{"formula": "VWSe4", "case": "sheet", "xc": "WC", "DOS near EF (about ±0.2 eV) [states/eV per atom]": 0.563, "spin polarization ratio near the Fermi energy [%]": -7.58, "maximum site-projected spin moment [Bohr magnetons]": 0.453}
{"formula": "CuPd3Sn2", "sg": "Immm, No. 71", "xc": "GGA-PBEsol", "remark": "doubtful: it relaxed to a cell whose proportions differ from the given one's by over 8%", "formation energy from the elements [eV atom⁻¹]": -0.4}
{"formula": "Ga2AlBN4", "sg": "R3m", "xc": "LDA", "formation energy from the elements [eV atom⁻¹]": -1.0}
{"formula": "Ge2MoRu", "sg": "P21, No. 4", "xc": "rSCAN", "formation energy from the elements [eV atom⁻¹]": -0.2}
{"formula": "MgO2Zn", "sg": "R-3m, No. 166", "case": "-4.5% biaxial strain in the (0001) plane", "xc": "PBE0@PBE", "calculated minimum direct band gap [eV]": 5.851, "observed": "MgO2Zn (alloy, P63mc): band gap = 4.5 eV (film)"}
{"formula": "C2N2Nb3Ti", "sg": "P3m1, No. 156", "case": "+1% biaxial strain in the (0001) plane", "xc": "r²SCAN", "cell volume per atom [Å^3/atom]": 11}
{"formula": "Li9Sn4", "sg": "P63/mmc, No. 194", "xc": "MACE-MPA-0 (machine-learned potential)", "wavenumber of the lowest-lying optical phonon at the Brillouin zone centre (negative if imaginary) [1/cm]": 22.94}
{"formula": "Ga7CCl12", "sg": "R-3", "case": "at 2 GPa", "xc": "GGA-PBE", "cell volume per atom [Å^3/atom]": 21}
{"formula": "Hf2NbTaSi4", "sg": "Pmmm", "case": "at 12 GPa", "xc": "GGA-PBE", "cell volume per atom [Å^3/atom]": 16}
{"formula": "H2SnV2Zr", "sg": "Pmm2, No. 25", "xc": "LDA", "remark": "doubtful: it includes the strain energy of another functional's geometry", "formation energy from the elements [eV atom⁻¹]": -0.2}
{"formula": "Ba2O6TiZr", "sg": "P4/mmm, No. 123", "case": "-2% uniaxial strain along [110]", "xc": "LDA", "E_strain [meV atom⁻¹]": 4.798, "uniaxial stress (+ tensile, − compressive) [GPa]": -5.584}
{"formula": "P2O3", "case": "sheet", "xc": "r²SCAN", "remark": "doubtful: it includes the strain energy of another functional's geometry", "formation energy from the elements [eV atom⁻¹]": -1.7}